Simulation summary

SiNH6F [R3m] by HSE06+D3 → cell volume per atom 10.2 Å³ per atom
PdCo4Ag [F-43m] by DFT (PBEsol) → cell volume per atom 12.3 Å³ per atom
AgAlHBr3 [P1] by r2SCAN meta-GGA → cell volume per atom 29.4 Å³ per atom
K2Au2ZrTe4 [C222], C222 order with 100% unlike pairs by DFT (PBEsol) → cell volume per atom 31.5 Å³ per atom
TaAg8 [I4/mmm], pressure: 4 GPa by r2SCAN meta-GGA → cell volume per atom 17.0 Å³ per atom
Ta4Pt5Pd [P4/mmm], +3% strain applied along the [100] axis by HSE06 hybrid DFT → cell volume per atom 16.1 Å³ per atom
FeGa3 [P42/mnm] by MACE-MPA-0+D3(BJ) (machine-learned potential) → cell volume per atom 15.2 Å³ per atom [experiment: volume 16.12 Å³/atom (diffraction)]
BaPd3Ge [I4mm] by PET-MAD-S 1.6 (machine-learned potential) → cell volume per atom 20.6 Å³ per atom